First-principles data

According to DFT-PBEsol, CdSe (Fm-3m) (remark: doubtful) has an electronic DOS in a window of about ±0.4 eV centered on the Fermi energy of 0.188 states/eV per atom.
At the vdW-DF-cx level, LiInAu2B4C4 (P-3m1) (1:1 superlattice) shows an electronic DOS in a window of about ±0.4 eV centered on the Fermi energy of 0.300 states/eV per atom.
According to DFT (LDA), MnFeCoNi2 (Pc) (2:2 superlattice) has an electronic DOS in a window of about ±0.4 eV centered on the Fermi energy of 1.476 states/eV per atom, a spin polarization near the Fermi level of -14.26 % and a maximum local spin moment of 2.720 μB.
At the DFT-PBEsol level, TiVGe2 (Immm) shows an electronic DOS in a window of about ±0.4 eV centered on the Fermi energy of 0.646 states/eV per atom.
According to DFT-r2SCAN, HfVO4 (I-4m2) (remark: doubtful) has an electronic DOS in a window of about ±0.4 eV centered on the Fermi energy of 0.428 states/eV per atom and a spin polarization near the Fermi level of 99.76 %.
At the DFT-PBE level, Hf2N (P42/mnm) shows an electronic DOS in a window of about ±0.4 eV centered on the Fermi energy of 0.420 states/eV per atom.
According to AM05, ordered Zr0.5Ti0.5 (P-6m2) (1:1 superlattice) has an electronic DOS in a window of about ±0.4 eV centered on the Fermi energy of 1.212 states/eV per atom.
According to DFT-r2SCAN, NiPdGeSi (Pm) (1:1 superlattice) has an electronic DOS in a window of about ±0.4 eV centered on the Fermi energy of 0.304 states/eV per atom.
At the DFT-PBEsol level, Mo (Im-3m) shows an electronic DOS in a window of about ±0.4 eV centered on the Fermi energy of 0.649 states/eV per atom, a free-carrier plasma energy averaged over all directions of 8.844 eV and an orientationally averaged ρλ figure of merit of 5.843 10⁻¹⁶ Ω m². In the lab, Mo (Im-3m) shows a plasma energy of 7.46 eV (by Drude fit to optical constants). In the lab, Mo (Im-3m) shows a product of resistivity and mean free path of 7.7 10⁻¹⁶ Ω m² (film, 295 K, by Fuchs' model, Fuchs-Sondheimer fit of resistivity against thickness).
At the DFT-r2SCAN level, CaBi2 (Cmcm) shows an electronic DOS in a window of about ±0.4 eV centered on the Fermi energy of 0.324 states/eV per atom.
According to LDA (VWN), LiMg (P-3m1) (4:4 superlattice) has an electronic DOS in a window of about ±0.4 eV centered on the Fermi energy of 0.426 states/eV per atom.
At the DFT-PBE level, Si2CGe (Pmn21) shows an electronic DOS in a window of about ±0.4 eV centered on the Fermi energy of 0.045 states/eV per atom.
According to RPBE, ordered W0.5Mo0.5Ni3 (P-6m2) has an electronic DOS in a window of about ±0.4 eV centered on the Fermi energy of 0.989 states/eV per atom.
At the AM05 level, PdCuInBi (P3m1) shows an electronic DOS in a window of about ±0.4 eV centered on the Fermi energy of 0.391 states/eV per atom.
At the DFT-r2SCAN level, Pb2ZrRuO6 (R3m) shows an electronic DOS in a window of about ±0.4 eV centered on the Fermi energy of 0.250 states/eV per atom, a spin polarization near the Fermi level of -98.78 % and a maximum local spin moment of 1.477 μB.
At the TPSS level, NbSiC2 (P63mc) shows an electronic DOS in a window of about ±0.4 eV centered on the Fermi energy of 0.386 states/eV per atom.
At the DFT-PBEsol level, Ti2GaC MAX phase shows an electronic DOS in a window of about ±0.4 eV centered on the Fermi energy of 0.378 states/eV per atom.
According to DFT-PBE, Co2NiPdSi3Ge (Pm) (2:2 superlattice) has an electronic DOS in a window of about ±0.4 eV centered on the Fermi energy of 0.384 states/eV per atom.
According to WC, NbC (P-6m2) has an electronic DOS in a window of about ±0.4 eV centered on the Fermi energy of 0.747 states/eV per atom.
At the DFT-PBEsol level, FePt2Ni (P4/mmm) shows an electronic DOS in a window of about ±0.4 eV centered on the Fermi energy of 0.926 states/eV per atom, a spin polarization near the Fermi level of -46.78 % and a maximum local spin moment of 3.232 μB.
According to DFT-PBEsol, GeSiCSn (P3m1) has an electronic DOS in a window of about ±0.4 eV centered on the Fermi energy of 0.092 states/eV per atom.
At the DFT-PBEsol level, NbPbS2 (P63/mmc) shows an electronic DOS in a window of about ±0.4 eV centered on the Fermi energy of 0.330 states/eV per atom.
According to optB88-vdW, TaNbTiCN2 (Pm) (1:1 superlattice) has an electronic DOS in a window of about ±0.4 eV centered on the Fermi energy of 0.432 states/eV per atom.
At the DFT-PBEsol level, CuPt-ordered GaSb0.5As0.5 (R3m) shows an electronic DOS in a window of about ±0.4 eV centered on the Fermi energy of 0.049 states/eV per atom.